Simulation summary

BaLu2ZnSe5 (space group #140) / DFT-r2SCAN (remark: doubtful) / electron effective mass 0.39 electron masses
Ga3NP2 (space group Imm2) / DFT-r2SCAN / transverse speed of sound in a polycrystal 3.822 km/s / elastic Debye temperature 491.8 K
Sr2Ag8ZnHg (space group #187) / PET-MAD-S 1.6 (machine-learned potential) / lowest optical phonon at the zone centre (negative if imaginary) 40.08 cm⁻¹
Ba2ScO3F (space group #129) / DFT-r2SCAN / formation energy -3.56 eV per atom
dolomite-type SrMgC2O6 / SevenNet-l3i5 (machine-learned potential) (remark: without LO-TO splitting) / highest zone-center phonon 1406 cm⁻¹
MoW2Co (space group #40) / r2SCAN+rVV10 / volume 14.5 Å³ per atom
YCu5Sb (space group #123) / DFT-PBEsol / lowest optical phonon at the zone centre (negative if imaginary) -50.93 cm⁻¹
AgIn2 (space group #166) / DFT-r2SCAN / volume 22.8 Å³ per atom; vs expt.: AgIn2 (I4/mcm): volume 22.17 Å³/atom (diffraction)